Simulation summary

At the PET-OMat-S (machine-learned potential) level, trigonal VAlSb (space group P3<sub>1</sub>12) shows a ΔH<sub>f</sub> of -0.07 eV atom⁻¹.
According to TPSS, a sheet of GeSb2Se2Te2 (space group R3m) (1 layer) (remark: doubtful: it includes the strain energy of another functional's geometry) has a ΔH<sub>f</sub> of -0.18 eV atom⁻¹.
According to PET-OMat-S (machine-learned potential), a 2D sheet of orthorhombic ordered W<sub>0.5</sub>Mo<sub>0.5</sub>Te<sub>2</sub> (space group Pmn2<sub>1</sub>) (1 monolayer) (remark: doubtful: it includes the strain energy of another functional's geometry) has a ΔH<sub>f</sub> of -0.18 eV atom⁻¹.
At the PBEsol level, MgZnIn4O8 (space group F-43m) shows a ΔH<sub>f</sub> of -1.79 eV atom⁻¹.
When Ag2O (Pn-3m) is measured, the formation enthalpy is -30.56 kJ/mol, or -0.1056 eV/atom (298 K). At the MACE-MPA-0 (machine-learned potential) level, cubic Ag<sub>2</sub>O shows a ΔH<sub>f</sub> of -0.18 eV atom⁻¹.
According to r2SCAN, cubic YTaMo<sub>4</sub> (space group F-43m) (remark: doubtful: it includes the strain energy of another functional's geometry) has a ΔH<sub>f</sub> of 0.10 eV atom⁻¹.
When HfMn2 (P63/mmc) is measured, the formation enthalpy is -61 kJ/mol (give or take 0.021, by direct synthesis calorimetry). At the PET-OMat-S (machine-learned potential) level, hexagonal HfMn<sub>2</sub> (space group P6<sub>3</sub>/mmc) shows a ΔH<sub>f</sub> of -0.31 eV atom⁻¹.
At the PBE+D3(BJ) level, a sheet of BiSbSe3 (space group R3m) (1 layer) shows a ΔH<sub>f</sub> of -0.26 eV atom⁻¹.
At the PBEsol level, hexagonal CsCrF<sub>4</sub> (space group P-62m) shows a ΔH<sub>f</sub> of -2.75 eV atom⁻¹.
At the SevenNet-l3i5 (machine-learned potential) level, orthorhombic TiCoCuAl (space group Pmm2) shows a ΔH<sub>f</sub> of -0.23 eV atom⁻¹.
According to PET-OMat-S (machine-learned potential), trigonal ordered Mg<sub>0.5</sub>Cd<sub>0.5</sub>Te (space group P3m1) has a ΔH<sub>f</sub> of -0.67 eV atom⁻¹.
According to PET-OMat-S+D3(BJ) (machine-learned potential), a 2D sheet of monoclinic BiSbTe<sub>3</sub> (space group P2/m) (1 monolayer) has a ΔH<sub>f</sub> of -0.10 eV atom⁻¹.